(100) FeLiN surface [Pmn2$_{1}$], 7.1 Å film | DFT-LDA | magnetic moment per atom: 0.2 Bohr magnetons per atom
Mo2RuNi [I4/mmm], (100) surface, 5.7 Å film | GGA-PBEsol | surface energy per unit area: 3.2 J/m2
WGe2 [Pnma] | r²SCAN | mean atomic volume: 16 Å^3/atom
Sc7Rh2Se2 [Imm2], (010) surface, 7.0 Å film | r²SCAN | nearest-neighbor distance averaged over all atoms: 2.603 Å | slab thickness between the outermost nuclei: 5.445 Å | shortest interatomic distance: 2.495 Å
CSi$_{2}$ [Cm], N replacing C (site 3 of 4), 8.33% N | DFT-LDA | average DOS within approximately ±0.4 eV of the Fermi level: 0.143 states/eV per atom
MnNi$_{5}$ [Cmmm] | PBEsol+SOC | magnetic moment per atom: 1.0 Bohr magnetons per atom
(110) MoNbW$_{2}$ surface [F-43m], 9.0 Å film | r2SCAN+SOC | work function φ: 4.6 eV
(110) Au$_{4}$Nb surface [I4/m], 4.5 Å film | vdW-DF-C09 (remark: doubtful: it includes the strain energy of another functional's geometry) | surface energy per unit area: 1.9 J/m2
Mn$_{2}$Si$_{2}$Y [I4/mmm] | GGA-PBEsol | cell parameter a: 3.844 Å | c-axis lattice parameter: 10.23 Å [measured: a = 3.939, c = 10.501 Å (80 K, neutron powder diffraction)]
(001) Ge$_{2}$Si$_{2}$Sn surface [C2/m], 11.0 Å film, hydrogen-capped | GGA-PBEsol | CBM depth below vacuum: 3.8 eV
(010) GaLa$_{3}$Si surface [P2$_{1}$/m], 9.7 Å film | r²SCAN | computed band gap: 0.0 eV
KNaCd2Sb2 [P-3m1] | GGA-PBEsol | elastic stiffness constant C$_{33}$: 21.86 GPa | elastic stiffness constant C$_{44}$: 12.15 GPa | VRH Poisson's ratio: 0.243 | aggregate compressional wave velocity V$_{P}$: 3.023 km/s | transverse sound velocity v$_{t}$ of the polycrystalline aggregate: 1.762 km/s | Θ$_{D}$ (elastic): 189.1 K